| Compound | Space group | Case | Method | Remark | Magnetic moment per atom [μB/atom] | observed |
|---|---|---|---|---|---|---|
| Cu2Sb-type manganese aluminum germanide | P4/nmm, #129 | - | rev-vdW-DF2 | - | 0.6 | net moment 0.567 μB/atom (extrapolated to 0 K, by magnetisation measurements, on a single crystal) |
| tetragonal Co-Fe-Al compound Co2FeAl | P4/mmm, #123 | - | HSE06 | - | 1.4 | Co2FeAl (L2_1 Heusler, partly disordered, Fm-3m): saturation moment per atom 1.323 μB (SQUID magnetometry) |
| trigonal V2S3Te | P3m1, #156 | lattice fixed to that of Ge2S3Te | LDA | - | 0.2 | - |
| double perovskite LiLa2RuO6 | - | - | BLYP | not the ground state | 0.3 | - |
| tetragonal Zr-Fe-Rh compound Zr3FeRh2 | P4/mmm, #123 | - | PBEsol+SOC | - | 0.1 | - |
| CaMnF6 | R-3 | -4.5% uniaxial strain along [0001], other dimensions held | HISS | - | 0.4 | - |
| rhombohedral cadmium iron silicide (Cd2Fe3Si) | R-3m, #166 | +2.4% (0001) biaxial strain | vdW-DF-cx | - | 1.0 | - |
| orthorhombic strontium iron oxide (Sr2FeO3) | Immm, #71 | - | HSE06 | - | 0.7 | - |
| rhombohedral NaTiFeBiO6 | R3, #146 | - | OFR2 | - | 0.3 | - |
| trigonal calcium vanadium zinc fluoride (CaVZnF6) | P312, #149 | lattice fixed to that of SrVZnF6 | HSE06 | - | 0.3 | - |
| trigonal SrRuTeO6 | P312, #149 | under an applied pressure of 20 GPa | HSE06 | - | 0.2 | - |
| hexagonal Tm-In compound Tm2In | P6_3/mmc, #194 | - | HISS | doubtful: the cells may be in different spin or electronic states, so their differences needn't come from the stated change | 0.9 | - |
| trigonal Mo2SSe2Te | P3m1, #156 | lattice fixed to that of Sn2SSe2Te | HSE06 | - | 0.7 | - |
| orthorhombic Mn2Fe2HfZrSi4 | C222, #21 | +1.8% shear deformation between [010] and [001] | r2SCAN+rVV10 | - | 1.0 | - |
| V2Se3Te | P-6m2 | - | GGA-PBEsol | - | 0.3 | - |
| rhombohedral gadolinium scandium oxide (GdScO2) | R-3m, #166 | under an applied pressure of 4 GPa | r2SCAN50 | - | 1.8 | - |
| trigonal TiMoS3Te | P3m1, #156 | - | mBEEF | - | 0.0 | - |
| ZrMn2O6 | P-31m | at 2.5 GPa | r2SCAN0 | not the ground state | 0.7 | - |
| monoclinic CaFeOS | P2_1, #4 | +2.4% (100) biaxial strain | r2SCAN+rVV10 | - | 0.0 | - |
| hexagonal Li-Ru compound Li3Ru | P6_3/mmc, #194 | lattice fixed to that of Mg3Ru | HSE03 | - | 0.4 | - |
| tetragonal Fe-Mn-Pt compound FeMn2Pt | P4/mmm, #123 | - | WC | doubtful | 0.4 | - |
| MgBeCu2F8 | P-1 | - | r2SCAN+SOC | - | 0.2 | - |
| NiGe | P63/mmc | on the lattice of NiSn | BEEF-vdW | - | 0.0 | - |
| orthorhombic titanium hafnium tungsten nitride (TiHfW2N4) | Pmm2, #25 | - | r²SCAN | - | 0.0 | - |